Task: estimate the PBEsol result for matlockite-type BaFCl (P4/nmm).
Answer: mean atomic volume 22.7 Å3/atom
As measured, it has a volume of 23.25 Å³/atom (diffraction).

Q: What does PET-OMAD-S+D3(BJ) (machine-learned potential) give for InAgCl4 (C2/m, #12) (-1.5% biaxial strain in the (100) plane)?
A: The mean atomic volume is 22.9 Å3/atom.

Q: What does PBEsol give for CrTa2C2 (R-3m, #166) (spins ferromagnetic)?
A: The mean atomic volume is 11.6 Å3/atom.

Q: What does PBEsol give for A15-type V3Ge (-3% biaxial strain in the (001) plane)?
A: The mean atomic volume is 12.6 Å3/atom.
Experimentally, unstrained V3Ge (Pm-3n) has a volume of 13.61 Å³/atom (diffraction).

Q: What does PBEsol give for CaGe2 (P63mc, #186)?
A: The mean atomic volume is 23.0 Å3/atom.

Q: What does r²SCAN give for ordered Hg0.5Zn0.5S0.5Se0.5 (Pmm2, #25)?
A: The mean atomic volume is 24.2 Å3/atom.

Q: What does PBE give for GdVO4 (I41/amd)?
A: The mean atomic volume is 14.1 Å3/atom.
When it is measured, the volume is 13.63 Å³/atom (diffraction).

Q: What does PBEsol give for CrTeO6 (P4mm)?
A: The mean atomic volume is 12.9 Å3/atom.

Q: What does EAM (force field) give for CuNiCo2 (Cm, #8)?
A: The mean atomic volume is 11.3 Å3/atom.

Q: What does MACE-MPA-0 (machine-learned potential) give for Ag2Ga (P-62m) (at 3 GPa)?
A: The mean atomic volume is 16.7 Å3/atom.

Task: estimate the PET-OMat-S (machine-learned potential) result for rock-salt AlAs (Fm-3m, #225).
Answer: mean atomic volume 18.7 Å3/atom
When AlAs (F-43m) is measured, the volume is 22.67 Å³/atom (diffraction).

Q: What does PET-MAD-S 1.6 (machine-learned potential) give for rock-salt LaP?
A: The mean atomic volume is 27.4 Å3/atom.
In the lab, it shows a volume of 27.18 Å³/atom (diffraction).

Q: What does r²SCAN give for Cd3SeTe2 (P-3m1, #164)?
A: The mean atomic volume is 26.5 Å3/atom.

Q: What does PBEsol give for Ti3Ta2Nb3C4 (P3m1)?
A: The mean atomic volume is 13.3 Å3/atom.

Task: estimate the r²SCAN result for rock-salt MgSe (Fm-3m, #225).
Answer: mean atomic volume 20.4 Å3/atom

Q: What does MACE-MPA-0 (machine-learned potential) give for HfBeSi (P63/mmc, #194)?
A: The mean atomic volume is 13.9 Å3/atom.

Q: What does EAM (force field) give for PdNi (P-6m2, #187)?
A: The mean atomic volume is 13.3 Å3/atom.

Task: estimate the WC result for Sr2HfSnO6 (P4/mmm).
Answer: mean atomic volume 13.7 Å3/atom

Q: What does PBEsol give for Si3CGe2 (Cm, #8)?
A: The mean atomic volume is 17.0 Å3/atom.

Q: What does MACE-MPA-0 (machine-learned potential) give for NiFeW4B4 (C2/m, #12) (+3% biaxial strain in the (100) plane)?
A: The mean atomic volume is 10.8 Å3/atom.

Q: What does PBEsol give for Hg2BaAs2 (I4/mmm, #139) (-2.4% uniaxial strain along [110])?
A: The mean atomic volume is 25.2 Å3/atom.

Task: estimate the EAM (force field) result for MoFe2 (P63/mmc, #194).
Answer: mean atomic volume 13.1 Å3/atom

Task: estimate the PBE result for Ni3Pd2PtFe2 (Pmm2, #25).
Answer: mean atomic volume 13.0 Å3/atom

Task: estimate the PET-MAD-S 1.6 (machine-learned potential) result for PtTiSi2 (Pmn21, #31).
Answer: mean atomic volume 14.3 Å3/atom

Task: estimate the PBEsol+D3(BJ) result for Sr3AsSb (Pm-3m, #221) (at 2 GPa).
Answer: mean atomic volume 34.9 Å3/atom

Q: What does SevenNet-0 (machine-learned potential) give for In2Ga3Al3N8 (Cm) (+0.5% uniaxial strain along [001])?
A: The mean atomic volume is 12.4 Å3/atom.

Task: estimate the MACE-MPA-0 (machine-learned potential) result for SiC (R-3m, #166).
Answer: mean atomic volume 11.0 Å3/atom
When SiC (R3m) is measured, the volume is 10.35 Å³/atom (diffraction).

Q: What does MACE-MPA-0 (machine-learned potential) give for In2Na2O3Se (Imm2, #44)?
A: The mean atomic volume is 17.2 Å3/atom.

Q: What does MACE-MPA-0+D3(BJ) (machine-learned potential) give for ordered KAgSi0.5Ge0.5O3 (C2, #5)?
A: The mean atomic volume is 15.0 Å3/atom.

Task: estimate the r²SCAN result for WSnS3Se (Ima2, #46).
Answer: mean atomic volume 24.1 Å3/atom

Q: What does CHGNet 0.3.0 (machine-learned potential) give for K2NiF4-type TiSr2O4?
A: The mean atomic volume is 14.0 Å3/atom.
As measured, it has a volume of 13.58 Å³/atom (diffraction).

Task: estimate the PBE result for ZrSiC2 (P3m1) (P3m1 order with 12% unlike pairs).
Answer: mean atomic volume 13.4 Å3/atom